First-principles data

Task: estimate the rev-vdW-DF2 result for ordered Sn<sub>0.75</sub>Si<sub>0.25</sub>SSe (P2/m) (+1.5% biaxial strain in the (100) plane).
Answer: cell volume per atom 24 Å³ per atom

Q: What does GGA-PBEsol give for Ag2CdSnTeS2Se (Cm) (-1.2% uniaxial strain along [010])?
A: The cell volume per atom is 27 Å³ per atom.

Task: estimate the r²SCAN result for fcc indium.
Answer: cell volume per atom 26 Å³ per atom
Measurements on In (I4/mmm) find a volume of 25.49 Å³/atom (diffraction).

Q: What does MACE-MPA-0 (machine-learned potential) give for NiCrSb<sub>2</sub> (P6<sub>3</sub>/mmc) (remark: not the ground state)?
A: The cell volume per atom is 20 Å³ per atom.

Task: estimate the BLYP result for YSi2 (P6/mmm).
Answer: cell volume per atom 20 Å³ per atom
Measurements on YSi2 (P6/mmm) find a volume of 17.71 Å³/atom (diffraction).

Task: estimate the r²SCAN result for Na<sub>2</sub>MgZrSeS<sub>3</sub> (C2/m) (C2/m order with 50% unlike pairs).
Answer: cell volume per atom 21 Å³ per atom

Task: estimate the PET-MAD-S 1.6 (machine-learned potential) result for Hf<sub>3</sub>Ti<sub>2</sub>In<sub>3</sub> (Immm).
Answer: cell volume per atom 20 Å³ per atom

Q: What does GGA-PBEsol give for Rb<sub>2</sub>LiNF<sub>6</sub> (Fm-3m)?
A: The cell volume per atom is 13 Å³ per atom.